Simulation summary

Crystal & Space group & Case & Method & Remark & Result & experimental value \\
\hline
FeCo$_3$Pd$_2$ & #156 & - & PBEsol & - & calculated band-gap energy 0.00 eV & - \\
Ge$_6$STe$_5$ & #1 & - & PW91 & - & directional harmonic mean hole mass ⟨1/m$_h$*⟩⁻¹ 0.159 m_0 & - \\
ordered Ta$_{1.5}$Nb$_{1.5}$CS$_2$ & #164 & - & rev-vdW-DF2 & - & calculated band-gap energy 0.00 eV & - \\
HfPtS$_4$ & #10 & (100) biaxial strain, ε = -3.6% & PBE+D3(BJ) & - & lattice parameter a 5.802 angstrom; lattice parameter b 3.460 angstrom; c-axis length 5.650 angstrom; ρ 7.354 g/cm^3; mean NN distance 2.429 angstrom; minimum first-shell coordination distance d$_{min}$ of S 2.400 angstrom & - \\
rutile vanadium dioxide & #136 & - & HSE06 & - & largest single-site spin moment (m$_{max}$) 0.838 μB & - \\
Hf2SiN4 & Imma & - & PET-OMat-S (machine-learned potential) & - & B$_0$ 207 GPa & - \\
ReSTe & - & sheet & PBEsol & - & average DOS within approximately ±0.2 eV of the Fermi level 0.740 states/eV per atom & - \\
Sc$_4$YN$_5$ & #166 & - & SevenNet-l3i5+D3(BJ) (machine-learned potential) & - & softest optical mode frequency at q = 0 (negative if unstable) 114.3 1/cm & - \\
lanthanum copper oxysulfide & #129 & (110) biaxial strain, ε = +0.5% & PW91 & - & calculated band-gap energy 1.77 eV & unstrained LaCuOS (P4/nmm): band gap = 3.1 eV (298 K) \\
B2 ruthenium aluminide & #221 & - & PBEsol & - & volume per atom 13.2 A^3/atom & volume = 13.39 Å³/atom (diffraction) \\
RbSbF6 & R-3 & -2.4% biaxial strain in the (10-10) plane & AM05 & - & electron effective mass 1.02 m_0 & - \\
Si5C3Ge2 & Imm2 & - & LDA & - & calculated band-gap energy 0.00 eV & - \\
ordered Mg$_{0.75}$Zn$_{0.25}$O & #123 & - & AM05 & doubtful: it includes the strain energy of another functional's geometry & total energy with respect to the R$\bar{3}$m structure -2.77 meV per atom & - \\
BaSr$_2$O$_3$ & #164 & uniaxial [0001] strain of -3% & RPBE & - & calculated band-gap energy 2.84 eV & - \\
NaGaSe2 & I4/mcm & - & PBEsol & - & C$_{13}$ 11.12 GPa; C$_{33}$ 104.6 GPa; C$_{44}$ 13.16 GPa; Hill-averaged Poisson ratio 0.295 & - \\
3C-germanium carbide & - & (001) biaxial strain, ε = -1% & PBEsol & - & ρ 5.993 g/cm^3; mean NN distance 1.968 angstrom; minimum first-shell coordination distance d$_{min}$ of Ge 1.968 angstrom; longest Ge–neighbour distance in the first coordination sphere 1.968 angstrom; lattice strain perpendicular to the (001) planes 0.695 % & - \\